Simulation summary

As4 Ga4 Hg1 Se1 (R3m), +3.6% uniaxial deformation along [1-100] | PET-MAD-S 1.6+D3(BJ) (machine-learned potential) | V/N 24.0 Å^3/atom
Ge1 Sn1 Te3 (P-31m), ε_biax = -2% in the (0001) plane | MGGAC | density of states within about 0.2 eV of the Fermi energy 0.297 states/eV per atom
Al1 C1 Ti1 W1 (P-3m1), in the unit cell of TiCrAlC | r2SCAN | calculated band gap 0.00 eV
Br2 Ge1 Se1 Sr4 (P2/m) | HSE06 | calculated minimum direct energy gap 0.487 eV | 50th-percentile optical transition energy 3.436 eV
Co1 Ir1 La1 O6 (P312), under 4 GPa | HSE06 | largest on-site spin moment 1.528 Bohr magnetons
Ag1 Au1 I4 (C2/m) | PET-MAD-S 1.6+D3(BJ) (machine-learned potential) | E_form -0.35 eV per atom
Ge6 Mo1 W2 (C222) | WC | calculated band gap 0.00 eV
Ba1 Cu2 Rh3 (P6/mmm) | PBEsol | V/N 16.8 Å^3/atom
Ge2 Pt2 Zn1 (P-3m1) | PBEsol | density of states within about 0.2 eV of the Fermi energy 0.435 states/eV per atom | C11 152.7 GPa | C12 147.2 GPa | C13 122.4 GPa | C33 195.4 GPa | C44 32.43 GPa
B3 AlSb | PBEsol | polycrystalline shear modulus in the Voigt-Reuss-Hill approximation 29.08 GPa | Hill Young's modulus EH 74.01 GPa | C11 81.16 GPa | C12 40.80 GPa | C44 37.14 GPa; vs experimental value: shear modulus 31.9 GPa, Young's modulus 83 GPa (polycrystal, 298 K), C11 87.69 GPa (zinc blende, 300 K), C12 43.41 GPa (zinc blende, 300 K), C44 41.55 GPa (sphalerite, 300 K, ultrasonic wave propagation)
MgAl2SnO6 (R3) | HSE06 | unit cell dimension a 5.004 angstrom | unit cell dimension c 13.39 angstrom | D_calc 5.028 g/cc | mean distance to the closest neighbouring atom 1.900 angstrom
Bi1 Ga1 Se2 Te1 (P3m1), +1.6% biaxial strain parallel to (0001), zero out-of-plane strain | rev-vdW-DF2 | density of states within about 0.2 eV of the Fermi energy 0.091 states/eV per atom